{"formula": "tetragonal Si3Ge2Sn", "sg": "I-4m2", "case": "uniaxially strained by +1.2% along [001]", "xc": "PET-OMat-S (machine-learned potential)", "V/N [Å3/atom]": 23.8}
{"formula": "Zr2AuZn", "sg": "Cmmm", "xc": "HSE03", "V/N [Å3/atom]": 19.1}
{"formula": "orthorhombic Nb5Mo", "sg": "Cmmm", "case": "uniaxially strained by -1.2% along [010]", "xc": "HSE06 hybrid DFT", "V/N [Å3/atom]": 17.3}
{"formula": "wurtzite CdSe", "xc": "PBEsol+D3", "V/N [Å3/atom]": 27.5, "lab value": "volume = 28.05 Å³/atom (diffraction)"}
{"formula": "Cd3Al2GaSb3Te3", "sg": "Cm", "xc": "DFT (PBEsol)", "V/N [Å3/atom]": 31.3}
{"formula": "GeSiO4", "sg": "P2221", "xc": "DFT (PBEsol)", "V/N [Å3/atom]": 15.5}
{"formula": "tetragonal AgCuPS4", "sg": "I-4", "case": "-4.5% (001) biaxial strain", "xc": "HSE06 hybrid DFT", "V/N [Å3/atom]": 21.5}
{"formula": "B1 YN", "case": "uniaxially strained by +1.5% along [001]", "xc": "DFT (PBEsol)", "V/N [Å3/atom]": 14.4, "lab value": "unstrained YN (Fm-3m): volume = 14.50 Å³/atom (diffraction)"}
{"formula": "Ca2NCl", "sg": "R-3m", "xc": "AM05", "V/N [Å3/atom]": 18.7}
{"formula": "TlInCd2F4Cl2", "sg": "I4mm", "case": "at 1 GPa", "xc": "PET-OMat-S (machine-learned potential)", "V/N [Å3/atom]": 21.9}
{"formula": "hexagonal ZrNiSi", "sg": "P63mc", "xc": "DFT (PBEsol)", "V/N [Å3/atom]": 14.9}
{"formula": "Fr2LuAgI2Br4", "sg": "I4/mmm", "xc": "PET-MAD-S 1.6 (machine-learned potential)", "V/N [Å3/atom]": 38.2}
{"formula": "rock-salt MgSe", "sg": "Fm-3m", "case": "uniaxially strained by +2.4% along [001]", "xc": "DFT-LDA", "V/N [Å3/atom]": 19.9}
{"formula": "BaLaI5", "sg": "C2/c", "xc": "DFT (PBEsol)", "V/N [Å3/atom]": 38.4}
{"formula": "orthorhombic CsRbTe2", "sg": "Pmc21", "xc": "optB88-vdW", "V/N [Å3/atom]": 42.1}
{"formula": "monoclinic PbNb2O6", "sg": "C2/m", "case": "-1.5% (001) biaxial strain", "xc": "DFT (PBEsol)", "V/N [Å3/atom]": 14.5, "lab value": "unstrained PbNb2O6 (R3m): volume = 13.62 Å³/atom (diffraction)"}
{"formula": "tetragonal Ga5SbAs4", "sg": "I-4", "xc": "MACE-MPA-0 (machine-learned potential)", "V/N [Å3/atom]": 24.8}
{"formula": "cubic PtZnSi", "sg": "F-43m", "xc": "DFT-LDA", "V/N [Å3/atom]": 15.8}
{"formula": "TiTa2Ru", "sg": "I4/mmm", "xc": "r²SCAN+SOC", "V/N [Å3/atom]": 16.4}
{"formula": "spinel MgTi2O4", "case": "uniaxially strained by +2% along [001]", "xc": "vdW-DF-C09", "V/N [Å3/atom]": 10.9}
{"formula": "LiLuNiSn", "sg": "F-43m", "xc": "HSE06 hybrid DFT", "V/N [Å3/atom]": 16.7}
{"formula": "trigonal HgMg3Se3Te", "sg": "P3m1", "xc": "r²SCAN+rVV10", "V/N [Å3/atom]": 28.2}
{"formula": "Mo2S2SeTe", "sg": "P3m1", "xc": "DFT-LDA", "V/N [Å3/atom]": 18.9}
{"formula": "trigonal GeSiC", "sg": "P3m1", "case": "at p = 12 GPa", "xc": "HSE06 hybrid DFT", "V/N [Å3/atom]": 12.8}
{"formula": "tetragonal TaGa2", "sg": "P4/mmm", "xc": "vdW-DF3-opt2", "V/N [Å3/atom]": 20.3}
{"formula": "triclinic CsGeTeS2", "sg": "P1", "xc": "r²SCAN+SOC", "V/N [Å3/atom]": 36.1}
{"formula": "orthorhombic IrSbS", "sg": "Pca21", "xc": "r2SCAN meta-GGA", "V/N [Å3/atom]": 18.7, "lab value": "volume = 18.23 Å³/atom (diffraction)"}
{"formula": "orthorhombic HfV2Al2In2", "sg": "Imm2", "xc": "r²SCAN-L", "V/N [Å3/atom]": 17.4}
{"formula": "tetragonal Ti4As5", "sg": "I4/m", "xc": "HSE06 hybrid DFT", "V/N [Å3/atom]": 18.2}
{"formula": "cubic Mg2PtAg", "sg": "Fm-3m", "xc": "r2SCAN meta-GGA", "V/N [Å3/atom]": 16.5}
{"formula": "cubic IrAsSe", "sg": "P213", "xc": "vdW-DF2", "V/N [Å3/atom]": 20.1}
{"formula": "tetragonal FeCo2Pd", "sg": "P4mm", "xc": "PET-OMat-S (machine-learned potential)", "V/N [Å3/atom]": 12.3}